Computed values

When RhO2 (P42/mnm) is measured, the resistivity is 80 μΩ cm (film, 295 K). At the PBEsol level, rutile RhO<sub>2</sub> shows a ρ(300 K) of 10.2 uOhm cm.
When unstrained ScS (Fm-3m) is measured, the resistivity is 20 μΩ cm (300 K). According to PBEsol, rock-salt ScS in Fm-3m, No. 225 (+2.4% strain applied along the [001] axis) (remark: doubtful) has a ρ(300 K) of 36.6 uOhm cm.
According to PBEsol, WVN in R3m has a ρ(300 K) of 26.9 uOhm cm.
At the PBEsol level, Pt2Ga3 in P-3m1 shows a ρ(300 K) of 15.5 uOhm cm.
At the PBEsol level, TiNbAl2 in I4/mmm shows a ρ(300 K) of 24.8 uOhm cm.
According to r2SCAN, TaW2 in P-3m1 has a ρ(300 K) of 4.3 uOhm cm.
Experiment gives unstrained ZrB2 (C32, P6/mmm) a resistivity of 9 μΩ cm (293 K). According to r2SCAN, AlB2-type ZrB<sub>2</sub> in P6/mmm, No. 191 (+1.6% strain applied along the [11-20] axis) has a ρ(300 K) of 5.5 uOhm cm.
According to r2SCAN, rock-salt ScSb has a ρ(300 K) of 16.6 uOhm cm.
According to r2SCAN, ordered W<sub>0.5</sub>Mo<sub>0.5</sub>C in P-6m2, No. 187 has a ρ(300 K) of 10.2 uOhm cm.
At the r2SCAN level, Ge1 Mo1 Si3 W1 in P4mm, No. 99 shows a ρ(300 K) of 13.5 uOhm cm.
According to PBEsol, ordered Hf<sub>0.25</sub>Ti<sub>0.75</sub>N in Cmmm, No. 65 has a ρ(300 K) of 18.6 uOhm cm.
According to r2SCAN, MoTaCN in P3m1 has a ρ(300 K) of 39.8 uOhm cm.
At the r2SCAN level, W2GeSi3 in P4mm shows a ρ(300 K) of 12.3 uOhm cm.
At the PBEsol level, Al3 Cu1 Pt1 in P3m1, No. 156 shows a ρ(300 K) of 8.6 uOhm cm.
According to PBEsol, C2 Mo1 Ta3 in P3m1, No. 156 has a ρ(300 K) of 17.0 uOhm cm.
According to PBEsol, IrAl2 in P4/mmm has a ρ(300 K) of 9.5 uOhm cm.
At the PBEsol level, NiAs-type SnCu in P6<sub>3</sub>/mmc, No. 194 (ε<sub>biax</sub> = -2.4% in the (0001) plane) shows a ρ(300 K) of 5.1 uOhm cm.
As measured, NiSi2 (Fm-3m) has a resistivity of 50 μΩ cm (approximate). At the r2SCAN level, NiSi2 in Fm-3m shows a ρ(300 K) of 11.6 uOhm cm.
When unstrained La1 Ni2 P2 (I4/mmm) is measured, the resistivity is 152 μΩ cm (polycrystal, 300 K, four-probe ac). According to PBEsol, La1 Ni2 P2 in I4/mmm, No. 139 (lattice fixed to that of CaNi<sub>2</sub>P<sub>2</sub>) has a ρ(300 K) of 16.8 uOhm cm.
Measurements on SnAs (Fm-3m) at ambient pressure find a resistivity of 50 μΩ cm (298 K). According to r2SCAN, NaCl-type SnAs (at 3 gigapascals) has a ρ(300 K) of 7.3 uOhm cm.
According to PBEsol, C2 N1 Ta1 Zr2 in P3m1, No. 156 has a ρ(300 K) of 30.2 uOhm cm.
Experiment gives Ta (Im-3m) a resistivity of 12.3 μΩ cm (bcc). According to r2SCAN, Ta in Im-3m has a ρ(300 K) of 14.4 uOhm cm.
As measured, Pd (fcc, Fm-3m) at ambient pressure has a resistivity of 10.2 μΩ cm (298 K). According to PBEsol, face-centered cubic Pd (at 15 gigapascals) has a ρ(300 K) of 6.4 uOhm cm.
When NbN (phase not stated) at ambient pressure is measured, the resistivity is 78 μΩ cm. At the PBEsol level, δ′-NbN in P63/mmc (at 12 GPa) shows a ρ(300 K) of 12.6 uOhm cm.